{"compound": "intermetallic CuInBi", "space_group": "P6₃mc", "method": "r2SCAN+rVV10", "volume [Å³ per atom]": 23.4}
{"compound": "Al1 P1 S3 Se1", "space_group": "P1", "system": "(001) biaxial strain, ε = +1.6%", "method": "PBEsol", "volume [Å³ per atom]": 23.2}
{"compound": "sodium bismuth fluoride NaBiF₆", "space_group": "P312", "method": "HISS", "volume [Å³ per atom]": 16.2, "measured": "NaBiF6 (R-3): volume = 16.36 Å³/atom (diffraction)"}
{"compound": "intermetallic CaMgIn", "space_group": "I4/mmm", "method": "PET-OMat-S (machine-learned potential)", "volume [Å³ per atom]": 28.5}
{"compound": "titanium manganese tin oxide TiMnSn₂O₈", "space_group": "Immm", "method": "PET-OMat-S (machine-learned potential)", "volume [Å³ per atom]": 11.4}
{"compound": "Be3Hg2Se3Te2", "space_group": "Cm", "method": "HISS+SOC", "volume [Å³ per atom]": 23.1}
{"compound": "gallium aluminum oxide GaAlO₃", "space_group": "Pmn2₁", "method": "HSE06", "volume [Å³ per atom]": 14.3}
{"compound": "calcium silver oxide CaAgO₂", "space_group": "C2/m", "method": "MACE-MPA-0 (machine-learned potential)", "remark": "doubtful", "volume [Å³ per atom]": 13.8}